DFT (LDA) gives monoclinic ordered W₀.₅Mo₀.₅S₁.₂₅Te₀.₇₅ (Cm) (biaxially strained by +0.75% in the (010) plane) a calculated minimum direct energy gap of 1.187 eV.
HSE06@PBE gives HfGePbO6 (P2) a calculated minimum direct energy gap of 3.759 eV.
DFT-PBE predicts that 4H-silicon carbide (biaxially strained by -1.5% in the (0001) plane) has a calculated minimum direct energy gap of 3.282 eV. Experiment gives unstrained SiC (3C, F-43m) a smallest direct gap of 6.0 eV (298 K).
DFT (r2SCAN) predicts that monoclinic In₄Al₂As₅Sb (Cm) has a calculated minimum direct energy gap of 0.589 eV.
SCAN predicts that tetragonal ordered Ba₀.₅Sr₀.₅TiO₃ (P4mm) (uniaxial strain ε = +0.8% along [110]) has a calculated minimum direct energy gap of 2.583 eV. As measured, Ba0.5Sr0.5TiO3 (alloy, Pm-3m) has a smallest direct gap of 3.96 eV (film, optical transmittance).
SCAN gives a sheet of ScBiSb2Se2Te4 a calculated minimum direct energy gap of 1.240 eV.
HSE03 gives tetragonal Pb₂HfSnO₆ (P4mm) a calculated minimum direct energy gap of 3.714 eV.
DFT-PBE gives cubic CsAu (cesium auride) (Pm-3m) (uniaxial strain ε = -1.5% along [111]) a calculated minimum direct energy gap of 1.689 eV.